How well do first-principles methods describe CaCo2P2 (I4/mmm)?

Lattice constant a: measured: 3.858 Å; 3.857 Å (270 K, neutron powder diffraction) | calculated: DFT (PBEsol) 3.8 Å; r2SCAN meta-GGA 3.841 Å; DFT (PBE) 3.853 Å
Lattice constant c: measured: 9.555 Å (2 K, neutron powder diffraction); 9.593 Å; 9.596 Å (270 K, neutron powder diffraction) | calculated: r2SCAN meta-GGA 9.517 Å; DFT (PBEsol) 9.422 Å; DFT (PBE) 9.578 Å